formula; space group; case; functional; remark; result; measured
IGZO; R3m; +3% uniaxial deformation along [0001]; PBE; -; hole mass (harmonic mean over directions) 1.064 m_e; -
half-Heusler MnPtSn; F-43m; -; r2SCAN; without LO-TO splitting; top optical phonon 177 cm-1; -
ordered ZnSn0.25Ge0.25Si0.5N2; P1; -; HSE06@PBE; -; computed smallest direct gap 3.317 eV; -
MgPb4S3Se2; Cm; +4.5% shear strain between [001] and [010]; PBE; -; mean electron mass 0.22 m_e; -
wurtzite Si0.5Ge0.5; P6_3mc; under biaxial strain of -1.6% in the (0001) plane; GFN1-xTB (tight binding); -; lowest optical phonon at the zone centre (negative if imaginary) 60.76 cm⁻¹; -
ordered Ni2Si0.5Ge0.5; P-6m2; -; PBEsol; -; energy of formation -0.44 eV/atom; -
CSiTaV; R3m; under biaxial strain of +2.4% in the (0001) plane; PBE; -; "lattice constant a 3.113 Å; lattice constant c 18.97 Å; density 8.510 g/cm³; mean distance to the nearest neighbour 2.241 Å; shortest distance from Ta to its first shell of neighbours 2.180 Å; longest distance from Ta to its first shell of neighbours 2.180 Å"; -
antimony trisulfide; -; 2D sheet, strained +1% along both in-plane axes; PET-OMat-S (machine-learned potential); without LO-TO splitting; top optical phonon 269 cm-1; -
Al4AuPd; Cccm; -; PBE; doubtful: it includes the strain energy of another functional's geometry; energy of formation -0.38 eV/atom; -
chalcopyrite cadmium tin arsenide; -; -; PBEsol; -; "shear modulus (Hill average) 23.80 GPa; Young's modulus (Hill average) 62.37 GPa; elastic constant C11 75.32 GPa; elastic constant C12 44.92 GPa; elastic constant C13 44.76 GPa; elastic constant C33 74.18 GPa"; Young's modulus = 75.3 GPa
chromium; Im-3m; -; r2SCAN; -; bulk modulus 285 GPa; bulk modulus = 160 GPa (298 K)
GeSb2Te4; -; sheet, +1% biaxial strain in its plane; CHGNet 0.3.0 (machine-learned potential); -; "energy relative to the unstrained cell 0.480 meV/atom; mean in-plane stress, positive in tension 0.327 N/m"; -
BaAl2HfO6; I-42m; -; MACE-MPA-0 (machine-learned potential); -; energy of formation -3.03 eV/atom; -
CdO7Si2Sn; C2; -; MACE-MPA-0 (machine-learned potential); -; lowest optical phonon at the zone centre (negative if imaginary) 46.74 cm⁻¹; -
GaHO2; Pa-3; -; r2SCAN; doubtful: it includes the strain energy of another functional's geometry; energy relative to the Pmn21 structure 105.3 meV/atom; -
ordered Cd0.25Zn0.75O; Pm; under biaxial strain of -1.5% in the (001) plane; PET-MAD-S 1.6 (machine-learned potential); -; "energy relative to the unstrained cell 2.699 meV/atom; mean in-plane stress, positive in tension -2.227 GPa"; -
TaNbN2; Pmma; -; PBEsol; -; "lattice constant a 5.533 Å; lattice constant b 2.951 Å; lattice constant c 5.114 Å; density 12.01 g/cm³; mean distance to the nearest neighbour 2.192 Å"; -
C5Nb2V2W; R-3m; under biaxial strain of +2% in the (0001) plane; PBEsol; -; "density of states within about 0.2 eV of the Fermi level 0.517 states/eV per atom; energy relative to the unstrained cell 13.36 meV/atom; mean in-plane stress, positive in tension 10.75 GPa"; -
ordered NiGe0.25Si0.75; Pm; sheared by +2.25% between the [001] and [100] axes; PBE; -; "density of states within about 0.2 eV of the Fermi level 0.298 states/eV per atom; energy relative to the unstrained cell 2.493 meV/atom; shear stress 2.796 GPa"; -
Cd2HgS3; P3m1; under biaxial strain of -1% in the (0001) plane; PBE; -; strain normal to the (0001) plane 0.853 %; -
BrIPb; R3m; under biaxial strain of -1.2% in the (0001) plane; optB88-vdW; -; computed smallest direct gap 2.462 eV; -
AsGaPTl; Pmm2; under biaxial strain of -1.5% in the (001) plane; PBEsol; -; volume 24.4 Å³/atom; -
AuZn2; I4/mmm; cell parameters taken from AuCu2; PBEsol; -; "mean distance to the nearest neighbour 2.559 Å; mean distance from the Zn site to its 14 nearest neighbours 2.754 Å"; -
MoSeTe; P-6m2; (0001) biaxial strain, ε_∥ = -3%, ε_⊥ = 0; rev-vdW-DF2; -; computed band gap 0.26 eV; -
NbSi4C5; R3m; -; PET-OMat-S (machine-learned potential); -; volume 11.3 Å³/atom; -
body-centered tetragonal lithium boron nitride; -; -; PBEsol; -; static permittivity 13.2; -
N6Nb5Ta; Pmm2; -1% uniaxial deformation along [100]; PBE; -; "energy relative to the unstrained cell 1.948 meV/atom; uniaxial stress, positive in tension -5.543 GPa"; -
CaWO4; I41/a; at 6 GPa; r2SCAN+rVV10; -; mean electron mass 3.89 m_e; -
CHfTi; R3m; under biaxial strain of +0.5% in the (0001) plane; PBE; -; "density of states within about 0.2 eV of the Fermi level 0.618 states/eV per atom; mean Fermi velocity 3.140 10⁵ m/s; energy relative to the unstrained cell 0.738 meV/atom; mean in-plane stress, positive in tension 1.665 GPa"; -
bcc indium; -; -; PBE; -; volume 27.5 Å³/atom; In (I4/mmm): volume = 26.02 Å³/atom (diffraction)
BaTi3O6; P4/mmm; -; PBE; -; volume 12.2 Å³/atom; -
AlAs3In2; P3m1; -; PBE; doubtful: it includes the strain energy of another functional's geometry; energy of formation -0.28 eV/atom; -